At the DFT (PBE) level, PtCoAl4 in I422 shows a volume of 15 Å³ per atom.

According to DFT (PBEsol), HfGeSi2O8 in C222 (remark: doubtful) has a hole mass (harmonic mean over directions) of 2.908 m_e.

At the DFT (PBE) level, ZrTiInN in P-6m2 shows an elastic constant C33 of 229.1 GPa and an elastic constant C44 of 86.26 GPa.

According to hybrid DFT (HSE06), the (11-20) surface of Al2NP in R3m (6.9 Å film) has a calculated smallest direct gap of 2.226 eV.

According to PBE0@PBE, neutral O_i in tetragonal SrMoO4 (24-atom simulation cell) has a calculated widest gap near the Fermi level of 5.841 eV and a calculated gap between filled and empty levels of 5.841 eV.

At the DFT (PBEsol) level, Li4H4SeSO10 in P1 shows a formation energy of -1.6 eV per atom.

At the DFT (PBEsol) level, IrIn2 in Fddd shows a calculated band gap of 0.0 eV.

At the DFT (r2SCAN) level, a neutral Hf vacancy (site 1 of 2) in Hf3ZrO8 in Amm2 (24-atom cell) shows a net spin moment of the cell of 4 μB and a largest spin moment on one atom of 0.728 μB.

According to DFT (r2SCAN), neutral V_Al (site 1 of 2) in Al3Sn in I4/mmm (32-atom simulation cell) has a density of states within about 0.4 eV of the Fermi level of 0.449 states/eV per atom.

At the PBEsol+D3 level, neutral H_i in LiBO2 in I-42d (32-atom supercell, referenced to the pure elements) (remark: doubtful: it includes the strain energy of another functional's geometry) shows a formation energy of 3.5 eV.

Experimentally, Li (Im-3m) has a shear modulus of 4.2 GPa (β (bcc, A2)), a Young's modulus of 11.5 GPa (bcc), a C11 of 13.3 GPa (298 K, EBSD-coupled nanoindentation), a C12 of 11.28 GPa (single crystal, 300 K) and a C44 of 10.8 GPa (single crystal). At the DFT (PBEsol) level, body-centered cubic Li shows a density of states within about 0.4 eV of the Fermi level of 0.491 states/eV per atom, a shear modulus (Hill average) of 4.29 GPa, a Young's modulus (Hill average) of 11.65 GPa, an elastic constant C11 of 14.76 GPa, an elastic constant C12 of 13.26 GPa and an elastic constant C44 of 10.96 GPa.

When Si0.5Ge0.5 (alloy, amorphous) is measured, the optical gap is 1.45 eV (film, hydrogenated a-Si,Ge:H, about 50 at.% Ge, glow discharge, Tauc plot). According to HSE06@PBE, the (110) surface plane of zincblende Si0.5Ge0.5 (H-capped slab of thickness 6.0 Å) has a calculated band gap of 2.2 eV.

At the DFT (PBE) level, the (010) surface of Ti2CrN3 in Immm (6.3 Å film) shows a mean distance to the nearest neighbour of 2.047 Å, a distance between the film's outermost nuclei of 4.344 Å and a shortest distance between two atoms of 1.971 Å.

At the DFT (PBE) level, the (11-20) surface plane of MgZn4S4Se in R3m (5.9 Å thin film) shows an ionization potential of 6.1 eV.

At the DFT (PBEsol) level, a (0001) film of Ag2In3 (about 12 Å thick) shows a work function of 4.2 eV.

According to HSE06@PBE, the (110) surface plane of ordered Sr0.5Ca0.5Te in P4/mmm (12.9 Å thin film) has a calculated smallest direct gap of 2.677 eV.

At the DFT (LDA) level, neutral V_C in Si3CGe2 in Cm (30-atom simulation cell) shows a density of states within about 0.4 eV of the Fermi level of 0.166 states/eV per atom.

According to DFT (PBE), SnSi2CGe2 in Imm2 has a formation energy of 0.2 eV per atom.

According to revPBE, the (100) surface plane of LaSn2 in Cmmm (4.5 Å thin film) has a work function of 2.9 eV.

According to DFT (PBEsol), La2SOTe in I-4m2 has a mean electronic relative permittivity of 8.269 and a long-wavelength refractive index (mean over directions) of 2.876.

According to DFT (PBEsol), the (110) surface of B2 AgSc in Pm-3m (7.2 Å film) has a mean distance to the nearest neighbour of 2.857 Å, a distance between the film's outermost nuclei of 4.758 Å and a shortest distance between two atoms of 2.794 Å.

At the DFT (PBE) level, the (100) surface plane of Al4N3F3 in C2 (16.4 Å thin film) shows a surface energy of 1.7 J/m².

At the DFT (LDA) level, an atomically thin sheet of Li3AuH4O4 in Cm (1 monolayer) (remark: doubtful) shows an ionization potential of 4.1 eV.

According to DFT (PBE), CrFe4B2Si in I4/mcm has a net magnetic moment of 0.8 μB per atom.

At the SCAN level, Sc2Al3InN6 in C2/m (remark: doubtful) shows a mean electron effective mass of 0.60 electron masses.

At the DFT (r2SCAN) level, BaGa3Sn2 in P-3m1 (remark: doubtful) shows a density of states within about 0.4 eV of the Fermi level of 0.350 states/eV per atom and an energy of mixing from BaSn5 and BaGa5 in the P6/mmm structure of 1.230 meV/atom.

At the DFT (PBE) level, the (010) surface plane of ordered Ta0.5Nb0.5Al3 in C2/m (3.8 Å thin film) shows a work function of 3.9 eV.

According to DFT (r2SCAN), Sr_Ba in Ba3P in P-31m (1/18 substitution) has a substitution energy of 0.0 eV.

According to DFT (r2SCAN), Sb_Ge in ordered PtGe0.5Si0.5 in Pmc21 (1/8 substitution) (remark: doubtful: it includes the strain energy of another functional's geometry) has a substitution energy of 1.0 eV.

At the DFT (PBEsol) level, the (001) surface plane of Zn2Al3 in C2/m (11.9 Å thin film) shows a surface energy of 1.1 J/m².

At the rVV10 level, InGa3TeSe3 in P1 shows a calculated widest gap near the Fermi level of 0.255 eV and a calculated gap between filled and empty levels of 0.255 eV.

As measured, NiAl (Pm-3m) has a formation enthalpy of -118.4 kJ/mol (cubic, 298 K). At the DFT (PBE) level, B2 NiAl (remark: doubtful: it includes the strain energy of another functional's geometry) shows a formation energy of -0.7 eV per atom.